Simulation summary

PtNa₂C₆N₆ (P3̄1m, trigonal) (+0.5% isotropic strain within the (0001) plane) was studied in DFT-PBEsol, where its mean electron effective mass equals 3.01 m_e.

Within PET-OMAD-S+D3(BJ) (machine-learned potential), GaInS₃ (Cmc2₁, orthorhombic) (uniaxial [001] strain of -1%) is found to have an energy relative to the unstrained cell of 0.701 meV/atom and a uniaxial stress, positive in tension of -1.062 GPa.

Within DFT-PBEsol, PbCaTe₂ (P4/mmm, tetragonal) is found to have a bulk modulus of 43 GPa.

CuSr₂O₂Cl₂ (I4/mmm, tetragonal) (+3% uniaxial deformation along [110], cell otherwise fixed) was studied in DFT (LDA), where its density of states within about 0.2 eV of the Fermi level equals 0.142 states/eV per atom, its energy relative to the unstrained cell equals 8.823 meV/atom and its uniaxial stress, positive in tension equals 5.573 GPa.

Within DFT-PBEsol, Rh₃MnCa₂ (R3̄m, rhombohedral) is found to have a density of states within about 0.4 eV of the Fermi level of 0.781 states/eV per atom and a largest spin moment on one atom of 3.168 μB.

Pt6ZnSb (P4/mmm) (+1.2% biaxial strain in the (001) plane) was studied in DFT-PBEsol, where its calculated band gap equals 0.0 eV.

SrRuCuZn (R3m) was studied in hybrid DFT (HSE06) (remark: without LO-TO splitting), where its highest zone-center phonon frequency equals 236 cm-1.

Within SevenNet-0 (machine-learned potential), Bi₂Na₂O₂SSe (Cmm2, orthorhombic) (Cmm2 ordering) is found to have a formation energy of -1.0 eV/atom.

delafossite AlCuO₂ (R3̄m, rhombohedral) (uniaxial [0001] strain of +1%) was studied in hybrid DFT (HSE06), where its mean electron effective mass equals 0.66 m_e.

Within DFT-PBEsol, NiTiSrAs₂ (I4̄m2, tetragonal) is found to have a calculated band gap of 0.0 eV.

Within DFT-PBEsol, In₈RhLa₂ (P4/mmm, tetragonal) is found to have a formation energy of -0.5 eV/atom.

MnCdSe₂ (Cm, monoclinic) (+1.6% biaxial strain parallel to (001), zero out-of-plane strain) was studied in DFT (LDA), where its mean electron effective mass equals 0.11 m_e.

ordered In₀.₆Al₀.₄Sb₀.₆As₀.₄ (Cm, monoclinic) was studied in DFT-PBEsol (remark: doubtful: the gap is so narrow that the bands may be crossed or inverted), where its calculated band gap equals 0.1 eV.

Hg2Cd3Te5 (R3m) (-1% biaxial strain in the (11-20) plane) was studied in DFT-PBEsol, where its energy relative to the unstrained cell equals 1.519 meV/atom and its mean in-plane stress, positive in tension equals -0.654 GPa.

Ga₁₂W (Im3̄, cubic) was studied in SevenNet-l3i5 (machine-learned potential), where its longitudinal speed of sound in a polycrystal equals 3.076 km/s, its transverse speed of sound in a polycrystal equals 1.187 km/s and its elastic Debye temperature equals 153.3 K.

Within MGGAC, Al₄CO₄ (Cmc2₁, orthorhombic) (+6.75% shear, axes [010] and [100]) is found to have a median energy of the optical transitions of 10.35 eV.

Within SG4, BiSnAg (Fddd, orthorhombic) (with the lattice vectors of AuSnBi) is found to have a density of states within about 0.4 eV of the Fermi level of 0.413 states/eV per atom.

Experimentally, HgNa (Cmcm) at ambient pressure has a volume of 25.26 Å³/atom (diffraction). HgNa (Pmma, orthorhombic) (at 4 GPa, starting from the Cmcm structure) was studied in DFT-PBEsol, where its volume equals 21 Å³/atom.

BaMoSe3 (P63/mmc) (at 1 GPa) was studied in DFT (r2SCAN), where its change in volume equals -2.045 %.

Within PET-OMAD-S (machine-learned potential), SnPb₂S₃ (Pmmn, orthorhombic) (-0.5% isotropic strain within the (001) plane) is found to have an energy relative to the unstrained cell of 0.593 meV/atom and a mean in-plane stress, positive in tension of -0.759 GPa.

Within DFT (r2SCAN), Ca₃AsClBr₂ (P4/mmm, tetragonal) is found to have an elastic constant C33 of 89.17 GPa, an elastic constant C44 of 19.36 GPa, a Poisson's ratio (Hill average) of 0.225, a longitudinal speed of sound in a polycrystal of 4.816 km/s, a transverse speed of sound in a polycrystal of 2.868 km/s and an elastic Debye temperature of 307.9 K.

Within DFT-PBEsol, Mg4CuGa (I422) (+0.8% biaxial strain in the (110) plane) is found to have a volume of 19 Å³/atom.

BiSnAu (C2, monoclinic) was studied in TM, where its density of states within about 0.2 eV of the Fermi level equals 0.454 states/eV per atom.

Sc₆SiC₂I₆ (C2/m, monoclinic) was studied in r²SCAN+D3(BJ), where its density equals 4.844 g/cm³, its mean distance to the nearest neighbour equals 2.618 Å, its lattice constant a equals 6.518 Å, its lattice constant b equals 11.29 Å, its lattice constant c equals 10.32 Å and its β of the conventional cell equals 102.1 °.